crystal & space group & system & method & result & measured \\
\hline
FLi$_{3}$O$_{4}$S & P-43m, no. 215 & - & SevenNet-l3i5 (machine-learned potential) & highest Γ-point phonon frequency of the simulation cell 1065 cm-1 & - \\
AgF$_{6}$Ta & P4$_{2}$/mcm, no. 132 & - & DFT (r2SCAN) & V/N 15 A^3/atom & volume 14.98 Å³/atom (diffraction) \\
MgPtSbZn & F-43m, no. 216 & using the LiMgPtSb cell parameters & r2SCAN+SOC & D(E) averaged from about 0.2 eV below to about 0.2 eV above E$_{F}$ 0.466 states/eV per atom; average v$_{F}$ 7.038 10⁵ m/s & - \\
In3Sc2Au2Zn & P-4m2 & - & BLYP & D(E) averaged from about 0.2 eV below to about 0.2 eV above E$_{F}$ 0.434 states/eV per atom & - \\